crystal; space group; case; lab value; method; result
Co2Si3TiZr2; Cmc21; biaxial ε∥ = +1%, (001) plane; -; HSE06; volume 14.8 Å³/atom
GeSn8C; R3m; at 1.5 GPa; -; r²SCAN; change in volume -2.863 %
CuPd; Pmmn; -; -; PBEsol; elastic Debye temperature 322.4 K
C28H12F4N4O2S2; P-1; at a pressure of 4 GPa; -; SCAN0; calculated band gap 1.53 eV
SnBiSe3; R-3; +0.8% biaxial strain in the (0001) plane; -; r2SCAN+D3(BJ); calculated band gap 0.22 eV
MnS2 (manganese disulfide); R-3m; -; MnS2 (Pa-3): ordered moment 5 μB (for Mn, 4.2 K); HSE06; largest spin moment on one atom 3.371 μB
CdKLiS2; C2/m; -; -; PBEsol; "hole mass (harmonic mean over directions) 0.767 m_e; shear modulus (Hill average) 8.41 GPa; Young's modulus (Hill average) 23.06 GPa; Poisson's ratio (Hill average) 0.372; longitudinal speed of sound in a polycrystal 3.667 km/s"
AsB4BiSb2; Amm2; biaxial ε∥ = -0.8%, (001) plane; -; LAK; median energy of the optical transitions 5.246 eV
Lu3Ni2Pd; P4/mmm; (100) biaxial strain, ε∥ = +2%, ε⊥ = 0; -; r²SCAN; "mean distance to the nearest neighbour 2.898 Å; shortest distance from Lu to its first shell of neighbours 2.879 Å; longest distance from Lu to its first shell of neighbours 3.612 Å"
Al3Hf3PdRh2; P-62m; biaxial ε∥ = -1%, (0001) plane; -; PBEsol; volume 16.6 Å³/atom
PbCO3 (lead carbonate); Pmmn; -; PbCO3 (Pnma): volume 13.50 Å³/atom (diffraction); LDA; volume 11.5 Å³/atom
Cr3C2 (chrome carbide); Pnma; -; -; r²SCAN; longest distance from Cr to its first shell of neighbours 2.107 Å
MoPd; Pmma; -; -; WC; "density of states within about 0.2 eV of the Fermi level 0.834 states/eV per atom; mean Fermi velocity 3.574 10⁵ m/s"
NbNiSi; P4/nmm; -; -; RPA@r2SCAN; energy relative to the Pnma structure 50.41 meV/atom
AgBGe4N4; P-43m; -; -; PBEsol; hole mass (harmonic mean over directions) 0.943 m_e
IO6PtRb; P-31c; -; -; r²SCAN; "density 5.599 g/cm³; mean distance to the nearest neighbour 2.026 Å; lattice constant a 5.193 Å; lattice constant c 12.79 Å"